Computed values

(010)-oriented Mo2IrB2 surface [No. 58]
functional: r2SCAN
surface energy: 2.9 J/m²

Li4TiS4 [No. 121]
functional: r2SCAN
volume: 21 Å³ per atom

(010)-oriented lithium zinc orthogermanate surface [No. 7]
functional: r2SCAN+rVV10
semilocal electron affinity: 3.01 eV
semilocal ionisation energy: 6.79 eV

Ba6Ga7O16 [No. 220]
functional: r2SCAN
magnetic moment: 0.0 μB per atom

Zr15WO32 [No. 121]
functional: PBE0
calculated band gap: 3.4 eV

EuAu2Hg [No. 63]
functional: r2SCAN
remark: the magnetic order is undecided
magnetic moment: 0.0 μB per atom

ScHfNb2C4 [R-3m]
functional: r2SCAN
shear modulus: 196 GPa
Young's modulus: 469 GPa

Sc3Mg2Tc [No. 164]
functional: r2SCAN+rVV10
magnetic moment: 0.0 μB per atom

Pt3Al [No. 221]
functional: r2SCAN
bulk modulus: 248 GPa

PtSc7W12O48 [No. 1]
functional: r2SCAN
remark: the magnetic order is undecided
largest atomic moment: 0.52 μB
magnetisation: 0.01 T
lead of parallel spins over the best other order: 0.0 meV per magnetic atom

Hf2Al4C5 [R-3m]
functional: PBEsol
bulk modulus: 196 GPa

(010)-oriented V4P3 surface [No. 63]
functional: r2SCAN
surface energy: 1.7 J/m²

Ga7Ti8RuF48 [No. 2]
functional: HSE06
volume: 14 Å³ per atom

(11-1)-oriented LaCuTeS surface [No. 14]
functional: r2SCAN+rVV10
surface energy: 0.7 J/m²

(10-10)-oriented 2H-carborundum surface [No. 186]
functional: band alignment in G0W0 (on r2SCAN's bands)
ionisation energy by G0W0 at the most stable face: 6.69 eV
electron affinity by G0W0: 3.19 eV
experiment: SiC (phase not stated): ionisation energy 6.46 eV (p-type; sum of electron affinity and band gap), electron affinity 4 eV

(121)-oriented perovskite DyRhO3 surface
functional: r2SCAN
remark: 4f levels left out
ionization energy: 5.1 eV

BaSr3Ag4 [Pm]
functional: r2SCAN
density: 5.27 g/cm³
energy above competing phases: 4 meV/atom
cohesive energy: 2.64 eV/atom
states at Fermi level: 0.56 per eV per atom

Kurrol's salt (sodium metaphosphate) [No. 14], (10-2) surface plane
functional: r2SCAN+rVV10
semilocal electron affinity: 1.78 eV
semilocal ionisation energy: 7.68 eV

alpha-trizinc divanadate, neutral O vacancy, O-rich conditions
functional: r2SCAN
formation energy: 5.0 eV

Y3GaN [No. 221]
functional: PBEsol
bulk modulus: 96 GPa

SmScO3 [Pnma]
functional: HSE06
remark: 4f levels left out
calculated least direct gap: 6.24 eV
calculated band gap with spin-orbit coupling: 6.23 eV
experiment: SmScO3 (Pnma): optical gap 5.55 eV (from extrapolating the direct absorption edge, at an unstated temperature, by spectroscopic ellipsometry, on a film), band gap 5.55 eV (film, ellipsometry)

Mn4FeGa [No. 65]
functional: r2SCAN
bulk modulus: 77 GPa

MgZn4O5 [Cmc21]
functional: r2SCAN
volume: 12 Å³ per atom

Nd3TiSb5 [No. 193]
functional: HSE06
remark: 4f levels left out
calculated band gap: 0.0 eV